Simulation summary

We ran r2SCAN on NpCo2GeC in Cmcm, orthorhombic and found that its mean atomic volume is 13.8 Å3/atom.
When Zr2AlSi in Amm2, orthorhombic is calculated with r2SCAN, the mean atomic volume is 18.8 Å3/atom.
When In7Bi in Fm-3m is calculated with r2SCAN, the mean atomic volume is 27.4 Å3/atom.
In experiments on Zr2Al4C5 (R3m), the volume is 11.86 Å³/atom (diffraction). When Zr2Al4C5 in R-3m, rhombohedral is calculated with r2SCAN, the mean atomic volume is 12.0 Å3/atom.
We ran r2SCAN+rVV10 on Ba3SiBr2 in Immm and found that its mean atomic volume is 38.4 Å3/atom.
When Mn2Fe5 in P-1, triclinic is calculated with r2SCAN, the mean atomic volume is 12.4 Å3/atom.
When Gd(SeO3)F in P-1, triclinic is calculated with r2SCAN, the mean atomic volume is 17.0 Å3/atom.
We ran r2SCAN+rVV10 on HfCl3 in P6_3/mcm, hexagonal and found that its mean atomic volume is 25.7 Å3/atom.
When Tl2Al2Sb2O7 in P-3m1 is calculated with r2SCAN, the mean atomic volume is 18.0 Å3/atom.
We ran r2SCAN+U on Cu2MnAsO6 in P1, triclinic and found that its mean atomic volume is 9.9 Å3/atom.
When Ni7AlSn2As2 in I4/mmm, tetragonal is calculated with r2SCAN, the mean atomic volume is 15.1 Å3/atom.
We ran r2SCAN on In8Ga3 in C2/m and found that its mean atomic volume is 25.2 Å3/atom.
We ran r2SCAN+rVV10 on NaTl2NpBr8 in P2/m, monoclinic and found that its mean atomic volume is 35.1 Å3/atom.
We ran r2SCAN+rVV10 on CeAg3Br8 in R-3m, rhombohedral and found that its mean atomic volume is 28.9 Å3/atom.
We ran r2SCAN on BaMgAu4Sn2 in R-3m, rhombohedral and found that its mean atomic volume is 23.6 Å3/atom.
When RbTi5Se8 in C2/m is calculated with r2SCAN, the mean atomic volume is 22.2 Å3/atom.
When NaSb3O4Cl2 in Amm2 is calculated with r2SCAN, the mean atomic volume is 17.0 Å3/atom.
In experiments on CsCoPO4 (P21/c), the volume is 16.73 Å³/atom (diffraction). When ABW-type CsCoPO4 in P2_1/c, monoclinic is calculated with r2SCAN+U, the mean atomic volume is 16.8 Å3/atom.
When Zr6RuO in P-1, triclinic is calculated with r2SCAN, the mean atomic volume is 19.2 Å3/atom.
We ran r2SCAN on SmGa in Cmcm, orthorhombic and found that its mean atomic volume is 25.3 Å3/atom.
When Rb3NaTh3S8 in R-3m, rhombohedral is calculated with r2SCAN+rVV10, the mean atomic volume is 30.6 Å3/atom.
When Sr5Ga2 in C2/c, monoclinic is calculated with r2SCAN, the mean atomic volume is 40.6 Å3/atom.
We ran r2SCAN on CsKSeO3 in P-3m1, trigonal and found that its mean atomic volume is 21.1 Å3/atom.
We ran r2SCAN on PbHgCdF6 in P-31c, trigonal and found that its mean atomic volume is 17.1 Å3/atom.